ScBN2 (space group P3m1, #156) was studied in GW (G0W0@PBEsol), where its calculated VBM–CBM gap equals 2.95 eV.
Within hybrid DFT (HSE06), a two-dimensional structure of Sb2CrS6 (space group C2/m, #12) (layer count 2) is found to have a calculated VBM–CBM gap of 0.00 eV.
Within HISS+SOC, a (010) slab of In4AlP2Sb3 (space group Imm2, #44) (4.4 Å thick) is found to have a calculated VBM–CBM gap of 1.27 eV.
Within HSEsol, MgPd2As (space group Pnma, #62) is found to have a calculated VBM–CBM gap of 0.00 eV.
GdP (space group Fm-3m, #225) was studied in DFT (r2SCAN), where its calculated VBM–CBM gap equals 0.00 eV.
A (100) slab of HfAuN (space group I4/mmm, #139) (7.7 Å thick) was studied in DFT (PBEsol), where its calculated VBM–CBM gap equals 0.00 eV.
A two-dimensional structure of AlB3N2P2 (space group Cm, #8) (1L) was studied in GW (G0W0@PBEsol), where its calculated VBM–CBM gap equals 3.24 eV.
A (110) slab of Li8Pb3 (space group C2/m, #12) (12.1 Å thick) was studied in hybrid DFT (HSE06), where its calculated VBM–CBM gap equals 0.00 eV.
Within hybrid DFT (HSE06), In2NAs (space group Pmc2_1, #26) is found to have a calculated VBM–CBM gap of 0.00 eV.
The (11-20) surface of RbLiPbCl6 (space group P312) (13.2 Å film) was studied in hybrid DFT (HSE06), where its calculated VBM–CBM gap equals 1.47 eV.
Within hybrid DFT (HSE06), a (100) slab of SrS3 (roughly 13 Å in thickness, outermost S sites occupied by Te) is found to have a calculated VBM–CBM gap of 1.99 eV.
Within BLYP, a (100) film of Fe2Pd3Ni (about 12 Å thick ({112} on the underlying tetragonal axes), with Co for the outermost Fe) is found to have a calculated VBM–CBM gap of 0.00 eV.
Within hybrid DFT (HSE06), a (110) slab of Sc2Au3Ag (space group P4mm, #99) (7.4 Å thick) is found to have a calculated VBM–CBM gap of 0.00 eV.
Within hybrid DFT (HSE06), Sc6C2Bi3 (space group I4/mmm, #139) is found to have a calculated VBM–CBM gap of 0.00 eV.
Within hybrid DFT (HSE06), Rb2PdF3Br (space group Amm2, #38) is found to have a calculated VBM–CBM gap of 3.16 eV.
A (010) slab of CaInBr3 (roughly 14 Å in thickness, outermost In sites occupied by Li) was studied in DFT (r2SCAN), where its calculated VBM–CBM gap equals 3.58 eV.
A two-dimensional structure of Sr2ZnO2I2 (space group I4/mmm, #139) (1L) was studied in DFT-LDA, where its calculated VBM–CBM gap equals 1.59 eV.
A two-dimensional structure of MoTe2 (space group P-6m2, #187) (layer count 2) was studied in HSE12, where its calculated VBM–CBM gap equals 1.61 eV. When MoTe2 (P63/mmc) is measured, the optical gap is 1.1 eV (nanostructure, 1 layer, absorption spectrum).
Ni2Nb4S8TeSe3 (space group P1, #1) was studied in r²SCAN+D3(BJ), where its calculated VBM–CBM gap equals 0.00 eV.
In2Al3GaN6 (space group Pm) was studied in hybrid DFT (HSE06), where its calculated VBM–CBM gap equals 2.41 eV.
A (010) slab of La2NiPtO6 (space group P2_1/c, #14) (5.7 Å thick) was studied in r²SCAN+rVV10 (remark: doubtful: the gap is so narrow that the bands may be crossed or inverted), where its calculated VBM–CBM gap equals 0.04 eV.
TiNb4 (space group I4/m, #87) was studied in HSE03, where its calculated VBM–CBM gap equals 0.00 eV.
Within DFT (PBEsol), a (0001) slab of Ca2Y2Au3 (space group R-3m, #166) (16.3 Å thick) is found to have a calculated VBM–CBM gap of 0.00 eV.
The (010) surface of Pt3SSe3Te2 (space group Cm) (7.8 Å film) was studied in DFT (PBEsol), where its calculated VBM–CBM gap equals 0.00 eV.
The (100) surface of BaAg2SiSe2Te2 (space group C2) (7.3 Å film) was studied in vdW-DF-cx, where its calculated VBM–CBM gap equals 1.92 eV.
Within hybrid DFT (HSE06), the (001) surface of Ti2ZnO (space group Cmcm) (4.1 Å film) is found to have a calculated VBM–CBM gap of 0.00 eV.
Within hybrid DFT (HSE06), HgTl4S2 (space group P-1, #2) is found to have a calculated VBM–CBM gap of 0.98 eV.
Within r²SCAN+D3(BJ)-ATM, the (100) surface of Li2MgTiO4 (space group I-4m2) (6.0 Å film) is found to have a calculated VBM–CBM gap of 2.27 eV.
A (110) slab of AgCu6 (space group Immm, #71) (8.4 Å thick) was studied in hybrid DFT (HSE06), where its calculated VBM–CBM gap equals 0.00 eV.
Within HSE06+D3, a sheet of VSe2 (space group P-6m2) (1 layer) is found to have a calculated VBM–CBM gap of 0.81 eV.
Sc4IrBi2 (space group I4/mcm) was studied in HSE12, where its calculated VBM–CBM gap equals 0.00 eV.
A (101) slab of TaRh (space group P4/mmm, #123) (13.7 Å thick) was studied in r²SCAN+SOC, where its calculated VBM–CBM gap equals 0.00 eV. Experimentally, bulk TaRh (phase not stated) has a band gap of 0 eV (a metal, no gap).